Simulation summary

Calculations on LaMgHfAs3 (P21/m) with PET-MAD-S 1.6 (machine-learned potential) yield a bulk modulus of 65 GPa.

With OFR2, we obtain for Ca4Cu8SiGeAs6 (I-42m) a density of states within about 0.4 eV of the Fermi level of 0.281 states/eV per atom.

Calculations on tetragonal WZnSi2 (#119) with DFT (LDA) yield a volume of 13 Å³/atom.

With DFT (r2SCAN), we obtain for rhombohedral Y3Co7Cu2 (#166) a net moment of 0.7 μB/atom.

Calculations on cubic CdO (#225) (-4.5% uniaxial strain along [001]) with DFT (LDA) yield a volume of 12 Å³/atom. Experimentally, unstrained CdO (Fm-3m) has a volume of 12.95 Å³/atom (diffraction).

With hybrid DFT (HSE06), we obtain for tetragonal Pb2CaNSb (#123) a density of states within about 0.2 eV of the Fermi level of 0.210 states/eV per atom.

Calculations on Ba2PtF6 (I4/mmm) with AM05+U (remark: doubtful: a missing or small moment may come from starting with too little spin, or none) yield a computed band gap of 0.0 eV.

Calculations on rhombohedral Ta6Zr6PdPt3 (#146) with MACE-MPA-0 (machine-learned potential) (remark: without LO-TO splitting) yield a top optical phonon of 160 cm-1.

With PET-OMat-S (machine-learned potential), we obtain for monoclinic Au2CuSn4 (#12) (+3% biaxial strain in the (010) plane) an energy relative to the unstrained cell of 6.840 meV/atom and a mean in-plane stress, positive in tension of 1.490 GPa.

With DFT-PBEsol, we obtain for rock-salt TaC (-2.4% biaxial strain in the (111) plane) a volume of 11 Å³/atom. In the lab, unstrained TaC (Fm-3m) shows a volume of 11.04 Å³/atom (diffraction).

With hybrid DFT (HSE06), we obtain for rhombohedral AsRhF6 (#148) a volume of 14 Å³/atom.

Calculations on orthorhombic Ti3Ag3Au (#65) with DFT-PBEsol yield a density of states within about 0.4 eV of the Fermi level of 0.635 states/eV per atom, a spin polarisation near the Fermi level of 7.87 % and a largest spin moment on one atom of 0.478 μB.

Calculations on triclinic InGa3Al2As2Sb4 (#1) (+2% uniaxial strain along [010]) with DFT-PBEsol yield a computed smallest direct gap of 0.159 eV.

Calculations on tetragonal La2Pt3ZnSb4 (#115) with DFT (r2SCAN) yield a density of states within about 0.2 eV of the Fermi level of 0.249 states/eV per atom.

With hybrid DFT (HSE06), we obtain for cementite-type Cr3C a computed band gap of 0.0 eV.

Calculations on hexagonal In6IrTeSe (#190) with PET-MAD-S 1.6 (machine-learned potential) yield an energy of formation of -0.2 eV/atom.

With DFT (r2SCAN), we obtain for tetragonal CrGaBr2F (#123) (spins alternating (110) planes) a net moment of 0.0 μB/atom.

With hybrid DFT (HSE06), we obtain for cubic AlN (#225) (-3% uniaxial strain along [110], other dimensions held) a mean electron mass of 0.35 m_e.

With PET-OMat-S (machine-learned potential), we obtain for La2Ta2C3 (C2/m) an energy of formation of -0.3 eV/atom.

With PET-OMat-S (machine-learned potential), we obtain for tetragonal Cr8Ir (#139) (+1.5% uniaxial strain along [001]) a volume of 12 Å³/atom.

Calculations on monoclinic SnGe3Se3Te (#6) (+1.12% shear strain between [010] and [100]) with r2SCAN+rVV10 yield a hole mass (harmonic mean over directions) of 0.384 m_e, an energy relative to the unstrained cell of 0.371 meV/atom and a shear stress of 0.405 GPa.

Calculations on tetragonal Ta2Ni2AlIn (#115) with DFT (r2SCAN) yield a bulk modulus of 167 GPa.

With rSCAN, we obtain for orthorhombic K2Au2TiSe4 (#21) an onset of strong absorption (10 per μm) of 1.972 eV, a reflectance at 589 nm of 31.59 %, a refractive index at 589 nm of 3.382, an extinction coefficient at 589 nm of 0.757, a refractive index at 193 nm of 2.052 and an extinction coefficient at 193 nm of 1.289.

Calculations on tetragonal NbMn2Fe (#123) (on the lattice of NbRu2Fe) with rVV10 yield a computed band gap of 0.0 eV.